DFT results

cubic CaCd3F8 (Pm-3m) was studied in r2SCAN meta-GGA, where its atomic volume equals 13 Å³ per atom.

hexagonal SeZr (P6_3/mmc) was studied in DFT-LDA, where its atomic volume equals 19 Å³ per atom.

Within r2SCAN meta-GGA, YScAlN3 (P3m1) (+0.8% uniaxial strain along [1-100]) is found to have an atomic volume of 11 Å³ per atom.

tetragonal Po2SSeZn4 (I-4) was studied in HSE06 hybrid DFT, where its atomic volume equals 26 Å³ per atom.

monoclinic H4S3SeSr2 (Cm) was studied in DFT-LDA, where its atomic volume equals 20 Å³ per atom.

Within HSE12s, SrNi2As2 (I4/mmm) (-1.5% biaxial strain in the (100) plane) is found to have an atomic volume of 17 Å³ per atom.

CdIn2GeSb4 (I-42m) was studied in HSE06 hybrid DFT, where its atomic volume equals 33 Å³ per atom.

Within r²SCAN+D3(BJ), C40 Si2W (biaxial ε_∥ = +1%, (10-10) plane) is found to have an atomic volume of 13 Å³ per atom. As measured, unstrained Si2W (I4/mmm) has a volume of 13.48 Å³/atom (diffraction).